Simulation summary

According to HSEsol, AuMg2Sr [Cmcm] (remark: without LO-TO splitting) has a top zone-centre optical mode of 236 cm⁻¹.
At the optB88-vdW level, In3GaSb3As [Pmm2] (remark: without LO-TO splitting) shows a top zone-centre optical mode of 213 cm⁻¹.
According to DFT-HSE06, Ca2SbN3 [C2/c] has a calculated smallest valence-to-conduction band gap at the same k-point of 2.511 eV.
At the DFT-PBEsol level, Zn3InAlSe5S [R3] shows an electron band mass of 0.14 mₑ.
At the DFT-PBEsol level, AlZr2N [R-3m] shows an electrical resistivity at 300 K of 27.3 μΩ·cm.
According to DFT-PBEsol, Co9TiTa2 [P-3m1] (under biaxial strain of +3% in the (0001) plane) (remark: without LO-TO splitting) has a top zone-centre optical mode of 285 cm⁻¹.
At the DFT-PBEsol level, TiHf2C2 [R-3m] shows a cell volume per atom of 13.6 Å³/atom.
According to DFT-PBEsol, titanium orthosilicate (TiSiO4) [I4_1/a] has a lowest optical-branch frequency at the BZ center (negative for an imaginary mode) of 225.6 cm⁻¹.
At the DFT-r2SCAN level, Hf2SiGeO8 [I-4m2] shows a cell volume per atom of 11.2 Å³/atom.
At the DFT-r2SCAN level, IrNaTe2 [P6_3/mmc] (under biaxial strain of +1.5% in the (0001) plane) shows a strain energy Es of 4.876 meV per atom and a mean in-plane stress (negative in compression) of 1.972 GPa.
At the DFT-PBEsol level, GaBiO3 [Pcca] (under biaxial strain of +1.5% in the (010) plane) shows a calculated smallest valence-to-conduction band gap at the same k-point of 1.847 eV.
At the DFT-PBEsol level, AlCdAsS [R3m] shows an electron band mass of 0.12 mₑ.
According to DFT-r2SCAN, VWN [P2/m] has a DOS near EF (about ±0.2 eV) of 0.478 states/eV per atom, a free-carrier plasma energy averaged over all directions of 2.884 eV and a ⟨ρλ⟩ (orientational average) of 18.44 10⁻¹⁶ Ω m².
According to DFT-r2SCAN, In2SrBa2 [P-3m1] has a cell volume per atom of 42.9 Å³/atom.
At the r2SCAN+SOC level, ZnRh2Ba2 [R-3m] (under biaxial strain of -2.4% in the (0001) plane) shows a DOS near EF (about ±0.2 eV) of 0.951 states/eV per atom.
At the HSE06+D3 level, In2Te2BrI [Cm] (remark: without LO-TO splitting) shows a top zone-centre optical mode of 240 cm⁻¹.
According to DFT-PBEsol, Ni3Sn4 [C2/m] (at 20 GPa) has a cell volume per atom of 15.4 Å³/atom. Experimentally, Ni3Sn4 (C2/m) at ambient pressure has a volume of 17.86 Å³/atom (diffraction).
According to r2SCAN+rVV10, Zr3ZnO [Pm-3m] has a DOS near EF (about ±0.4 eV) of 0.890 states/eV per atom.
At the rVV10 level, AlMg2Zn3Y3La3 [Imm2] shows a DOS near EF (about ±0.4 eV) of 0.950 states/eV per atom.
According to PET-OMat-S (machine-learned potential), ScAlSi [Cmcm] has a bulk elastic modulus of 95 GPa.
At the DFT-HSE06 level, Mg2SeTe [I-42d] (at 6 GPa) shows a calculated smallest valence-to-conduction band gap at the same k-point of 3.565 eV.
At the r2SCANh level, RbLaO2 [P63/mmc] (on the lattice of KLaO2) shows a calculated band gap Eg of 4.77 eV.
At the DFT-HSE06 level, Ti2HfGeC4 [P3m1] shows a calculated band gap Eg of 1.50 eV.
At the DFT-HSE06 level, Pt3Cs2Se4 [Fmmm] shows a calculated band gap Eg of 2.27 eV.
At the DFT-r2SCAN level, Cs3BrCl2 [Cmcm] shows a Br–neighbour distance averaged over the 6 closest atoms of 3.613 Å.
According to DFT-r2SCAN, AlGa3P2As2 [R3m] (under biaxial strain of +2% in the (11-20) plane) (remark: without LO-TO splitting) has a top zone-centre optical mode of 419 cm⁻¹.
At the r2SCAN+SOC level, AlRuHf4C2 [P-6m2] shows a DOS near EF (about ±0.2 eV) of 0.501 states/eV per atom.
At the DFT-HSE06 level, RhSrF6 [R-3] (remark: doubtful: it relaxed to a cell whose proportions differ from the given one's by over 8%) shows a maximum site-projected spin moment of 0.689 μ_B.
According to DFT-HSE06, strontium orthostannate (Sr2SnO4) [Cmce] (under biaxial strain of -2% in the (100) plane) (remark: without LO-TO splitting) has a top zone-centre optical mode of 785 cm⁻¹.
At the DFT-r2SCAN level, Cu2Pt3La [P6/mmm] shows a phonon-limited electrical resistivity ρc at 300 K of 14.36 μΩ·cm.
At the DFT-r2SCAN level, InCuPt2 [P4/mmm] shows a DOS near EF (about ±0.2 eV) of 0.249 states/eV per atom and an average Fermi velocity of 6.502 10⁵ m/s.
According to DFT-r2SCAN, Al2GaLa2Ge [P-6m2] (under biaxial strain of -0.5% in the (0001) plane) has a lowest optical-branch frequency at the BZ center (negative for an imaginary mode) of 29.25 cm⁻¹.